ZnIn2SnO6 (space group Ibca, #73) | r2SCAN+rVV10 | V/N: 12.3 Å³/atom
LiCuMgCrO4 (space group P2/m, #10) | r2SCAN+U | V/N: 8.9 Å³/atom
YNbPd2Se5 (space group Cm, #8) | r2SCAN+rVV10 | V/N: 22.2 Å³/atom
Ba3CS (space group R3m) | r²SCAN | V/N: 39.7 Å³/atom
Sn3SiO5 (space group C2, #5) | r2SCAN+rVV10 | V/N: 15.6 Å³/atom
FeAs (space group I4/mmm, #139) | r2SCAN+rVV10 | V/N: 18.8 Å³/atom; vs observed: FeAs (Pnma): volume 13.81 Å³/atom (diffraction)
PtWSe3 (space group P3, #143) | r2SCAN+rVV10 | V/N: 21.1 Å³/atom
C20H2O10N20Se18 (space group P-1, #2) | r2SCAN+D4 | V/N: 16.3 Å³/atom